First-principles data

1. tetragonal AuZn2 (space group #139), ε_[110] = +0.75%, uniaxial: vdW-DF-cx average volume per atom 15 Å^3/atom
2. orthorhombic Li2AgCl3 (space group #71): GGA-PBEsol average volume per atom 18 Å^3/atom
3. trigonal In2GaAs3 (space group #156): SevenNet-0 (machine-learned potential) average volume per atom 28 Å^3/atom
4. trigonal ZrTiSe4 (space group #164): DFT-LDA average volume per atom 22 Å^3/atom [lab value: ZrTiSe4 (P2/m): volume = 23.13 Å³/atom (diffraction)]
5. tetragonal LaPd2Si2 (space group #139), -0.75% isotropic strain within the (001) plane: GGA-PBE average volume per atom 18 Å^3/atom
6. trigonal WMoS3Se (space group #156), ε_[1-100] = -1.5%, uniaxial: PET-OMat-S+D3(BJ) (machine-learned potential) average volume per atom 18 Å^3/atom
7. monoclinic MgCu3O4 (space group #6): SevenNet-l3i5 (machine-learned potential) average volume per atom 11 Å^3/atom
8. tetragonal KLaSn2O6 (space group #123): SevenNet-l3i5 (machine-learned potential) average volume per atom 14 Å^3/atom
9. Ti2TaVGe2Si6 (space group C2): GGA-PBEsol average volume per atom 14 Å^3/atom
10. monoclinic NaLiBi2Hf4O12 (space group #6): GGA-PBEsol average volume per atom 13 Å^3/atom
11. monoclinic Sn4S7Se (space group #8), -1.5% isotropic strain within the (100) plane: SevenNet-l3i5+D3(BJ) (machine-learned potential) average volume per atom 23 Å^3/atom
12. tetragonal La2ScAlO6 (space group #123), at a pressure of 1.5 GPa: DFT-LDA average volume per atom 12 Å^3/atom